DFT results

Sn3GeO8 in C2/m, -1.6% uniaxial strain along [010] | PBE0@PBE | computed energy band gap 3.55 eV
rutile-type FeF2, +2% uniaxial strain along [100] | r²SCAN0 | computed energy band gap 4.64 eV
Ga2AlSb3 in Imm2, no. 44 | LDA (remark: doubtful: the gap is so narrow that the bands may be crossed or inverted) | computed energy band gap 0.04 eV
rock-salt CaTe | HSEsol | computed energy band gap 2.17 eV [experiment: optical gap = 4.1 eV]
BaAl2HfO6 in I-42m, no. 121 | HSE06@PBE | computed energy band gap 5.14 eV
Sc3Ga2AlN6 in Cm, no. 8, -0.8% biaxial strain in the (100) plane | r2SCAN | computed energy band gap 2.97 eV
In2NCl in R3m, no. 160 | PBE+D3(BJ) | computed energy band gap 0.59 eV
InGa2AlO6 in R3 | PBEsol | computed energy band gap 2.61 eV
Na2TaBiO6 in Fm-3m, no. 225, at 12 GPa | r2SCAN | computed energy band gap 2.22 eV
CdZn3O4 in Cm, no. 8 | HSE06@PBE | computed energy band gap 1.87 eV [experiment: CdZn3O4 (alloy, P63mc): band gap = 2.46 eV (film, near-band-edge luminescence)]
VAsO5 in P-1 | GLLB-SC | computed energy band gap 2.91 eV
Cd2ZrTiO6 in R3 | PBE0 | computed energy band gap 4.56 eV
cubic ZnTe, -3% biaxial strain in the (110) plane, other dimensions held | GW (G₀W₀@PBE) | computed energy band gap 2.20 eV [experiment: unstrained ZnTe (sphalerite, F-43m): band gap = 2.2 eV]
TiTaCo8Cu2 in R3m, no. 160, -3% uniaxial strain along [0001], other dimensions held | PBE | computed energy band gap 0.00 eV
MnVN2Br2 in P-6m2, +0.75% biaxial strain in the (0001) plane | rev-vdW-DF2 | computed energy band gap 0.00 eV
HBr in I4mm, no. 107 | GW (G₀W₀@PBE) | computed energy band gap 7.07 eV
BiAlO3 in P63/mmc, no. 194 | HSE06@PBE | computed energy band gap 2.51 eV
TiS2, sheet, on the lattice of TiSe2 | LDA (remark: doubtful: the gap is so narrow that the bands may be crossed or inverted) | computed energy band gap 0.12 eV
In2YAlN4 in Cm, no. 8 | LDA | computed energy band gap 0.69 eV
Sn2STe in C2/m | PBE | computed energy band gap 0.00 eV
In3Ga2N5 in Cm, no. 8, +0.75% uniaxial strain along [010] | PBEsol (remark: doubtful: the gap is so narrow that the bands may be crossed or inverted) | computed energy band gap 0.14 eV
ZnSiO3 in C2/m, no. 12 | HSE06@PBE | computed energy band gap 4.53 eV
LaRu2P2 in I4/mmm, no. 139, -1.2% biaxial strain in the (110) plane | PBE | computed energy band gap 0.00 eV [experiment: unstrained LaRu2P2 (I4/mmm): band gap = 0 eV (a metal, no gap)]
HfO2 in C2/m, no. 12, -0.8% biaxial strain in the (100) plane | GLLB-SC | computed energy band gap 8.21 eV [experiment: unstrained HfO2 (monoclinic, P21/c): band gap = 5.8 eV]
SnCd2Zn3O6 in P3m1, no. 156 | LDA | computed energy band gap 0.00 eV
MoVS4 in P-6m2, no. 187, +3% biaxial strain in the (0001) plane, other dimensions held | LDA | computed energy band gap 0.00 eV
AlAs in F-43m, no. 216, on the lattice of AlP | GW (G₀W₀@PBE) | computed energy band gap 1.87 eV [experiment: unstrained AlAs (cubic, F-43m): band gap = 2.16 eV (indirect)]
B20 RuGe, +2% biaxial strain in the (111) plane | GW (G₀W₀@PBE) (remark: doubtful: the step to a band edge, which was taken from another method's bands, may not hold here) | computed energy band gap 0.20 eV [experiment: unstrained RuGe (B20 cubic, P213): band gap = 0.15 eV (ceramic, electrical resistivity)]
HfTiN2 in P-6m2, no. 187, +2% uniaxial strain along [1-100] | PBE | computed energy band gap 0.00 eV
V2WMo2C5 in R-3m, no. 166, on the lattice of V2WNb2C5 | r²SCAN+rVV10 | computed energy band gap 0.00 eV
In2GaAlO6 in R3, no. 146 | HSEsol | computed energy band gap 3.46 eV
Sc2InN3 in I4/mmm, -0.75% uniaxial strain along [001] | GW (G₀W₀@PBE) | computed energy band gap 1.48 eV